Computed values

PET-OMat-S (machine-learned potential) predicts that MoMn2Pt [P4/mmm] (on the lattice of CrMn2Pt) (remark: without LO-TO splitting) has a top zone-centre optical mode of 229 cm-1.
DFT (PBEsol) predicts that AuAl [P213] (on the lattice of PdAl) (remark: without LO-TO splitting) has a top zone-centre optical mode of 344 cm-1.
r2SCAN meta-GGA gives IrBaAsO$_6$ [P312] (remark: without LO-TO splitting) a top zone-centre optical mode of 722 cm-1.
HISS gives Fr$_3$CsPt$_2$H$_4$ (francium cesium platinum hydride) [Amm2] (+3% biaxial (100) strain at constant perpendicular cell length) (remark: without LO-TO splitting) a top zone-centre optical mode of 1953 cm-1.
HSE06 hybrid DFT predicts that Mo2SiC [Imm2] (remark: without LO-TO splitting) has a top zone-centre optical mode of 562 cm-1.
SevenNet-0 (machine-learned potential) gives K$_2$PdO$_2$ (potassium palladium oxide) [Cmc2$_1$] (remark: without LO-TO splitting) a top zone-centre optical mode of 447 cm-1.
r2SCAN meta-GGA gives K$_4$AgCl$_5$ (potassium silver chloride) [R$\bar{3}$m] (remark: without LO-TO splitting) a top zone-centre optical mode of 213 cm-1.
DFT (PBEsol) gives the La-Mg-Cd compound La$_2$MgCd [P4/mmm] (remark: without LO-TO splitting) a top zone-centre optical mode of 198 cm-1.
SevenNet-0 (machine-learned potential) gives MgCdMn$_4$Te$_6$ (magnesium cadmium manganese telluride) [P3m1] (using the MgCdZn$_4$Te$_6$ cell parameters) (remark: without LO-TO splitting) a top zone-centre optical mode of 261 cm-1.
SevenNet-l3i5 (machine-learned potential) gives TlTaF$_6$ (thallium tantalum fluoride) [Fm$\bar{3}$m] (remark: without LO-TO splitting) a top zone-centre optical mode of 674 cm-1.
GAM gives Al$_3$GaP$_2$Sb$_2$ [R3m] (+2.4% [11$\bar{2}$0]/[1$\bar{1}$00] shear strain) (remark: without LO-TO splitting) a top zone-centre optical mode of 421 cm-1.
HSE06 hybrid DFT predicts that TaCo2Ga [Fm-3m] (-2.4% biaxial strain in the (001) plane) (remark: without LO-TO splitting) has a top zone-centre optical mode of 256 cm-1.
SevenNet-l3i5 (machine-learned potential) gives the Zr-Cu compound Zr$_3$Cu$_2$ [I4/mmm] (remark: without LO-TO splitting) a top zone-centre optical mode of 222 cm-1.
PET-OMAD-S (machine-learned potential) gives Au2GeSe2Te [Imm2] (remark: without LO-TO splitting) a top zone-centre optical mode of 239 cm-1.
rev-vdW-DF2 predicts that 3R-WS$_2$ [R3m] (+3% biaxial strain parallel to (0001)) (remark: without LO-TO splitting) has a top zone-centre optical mode of 409 cm-1. In the lab, unstrained WS2 (P63/mmc) shows a highest zone-centre phonon of 438.3 cm⁻¹ (powder, 300 K, infrared reflectance).
r2SCAN meta-GGA gives CaLaCu$_2$As$_2$ (calcium lanthanum copper arsenide) [P$\bar{3}$m1] (remark: without LO-TO splitting) a top zone-centre optical mode of 230 cm-1.
GFN1-xTB (tight binding) predicts that NbS2 [R-3m] (at 1 GPa) (remark: without LO-TO splitting) has a top zone-centre optical mode of 363 cm-1. When NbS2 (3-layer polytype, R3m) at ambient pressure is measured, the highest zone-centre phonon is 450 cm⁻¹ (Raman spectroscopy).
DFT (PBEsol) predicts that Mn$_4$Ni$_4$BiSb$_3$ (manganese nickel bismuth antimonide) [P$\bar{4}$3m] (remark: without LO-TO splitting) has a top zone-centre optical mode of 244 cm-1.
DFT (PBEsol) predicts that MgMnCr$_4$Se$_8$ (magnesium manganese chromium selenide) [F$\bar{4}$3m] (remark: without LO-TO splitting) has a top zone-centre optical mode of 298 cm-1.
PET-OMAD-S (machine-learned potential) gives the Ti-Pd-Cd compound TiPd$_2$Cd [P4/mmm] (remark: without LO-TO splitting) a top zone-centre optical mode of 229 cm-1.
r2SCAN meta-GGA predicts that ZrNiCuSi$_2$ (zirconium nickel copper silicide) [I$\bar{4}$m2] (remark: without LO-TO splitting) has a top zone-centre optical mode of 507 cm-1.
r2SCAN+D3(BJ) gives Mo$_3$TaSe$_7$Te [P3m1] (at 1.5 GPa) (remark: without LO-TO splitting) a top zone-centre optical mode of 348 cm-1.
DFT (PBEsol) predicts that the Ta-V-Cr compound Ta$_{10}$VCr [C2/m] (remark: without LO-TO splitting) has a top zone-centre optical mode of 220 cm-1.
DFT-LDA predicts that hexagonal YSi$_2$ (uniaxial [1$\bar{1}$00] strain of +1.2%) (remark: without LO-TO splitting) has a top zone-centre optical mode of 437 cm-1.
DFT (PBEsol) gives AlTaO4 [C2/c] (remark: without LO-TO splitting) a top zone-centre optical mode of 801 cm-1.
DFT (PBEsol) gives the Sc-Cu-Ga compound Sc$_2$CuGa$_3$ [P3m1] (remark: without LO-TO splitting) a top zone-centre optical mode of 266 cm-1.
r2SCAN meta-GGA gives anticotunnite Mg$_2$Ge (remark: without LO-TO splitting) a top zone-centre optical mode of 302 cm-1.
r2SCAN meta-GGA gives the La-Ta-Nb-Rh compound La$_2$TaNb$_3$Rh$_4$ [C222] (remark: without LO-TO splitting) a top zone-centre optical mode of 262 cm-1.
DFT (PBEsol) gives ScPdSi [P-62m] (remark: without LO-TO splitting) a top zone-centre optical mode of 357 cm-1.
DFT (PBEsol) predicts that Nowotny–Juza ZnLiP (remark: without LO-TO splitting) has a top zone-centre optical mode of 379 cm-1. As measured, it has a highest zone-centre phonon of 363 cm⁻¹ (Raman scattering).
SG4 predicts that AuCd-type PtNb (remark: without LO-TO splitting) has a top zone-centre optical mode of 217 cm-1.
PET-OMat-S (machine-learned potential) predicts that Ba$_3$FeBi$_2$O$_9$ (barium iron bismuth oxide) [P$\bar{3}$m1] (+4.5% [11$\bar{2}$0]/[1$\bar{1}$00] shear strain) (remark: without LO-TO splitting) has a top zone-centre optical mode of 607 cm-1.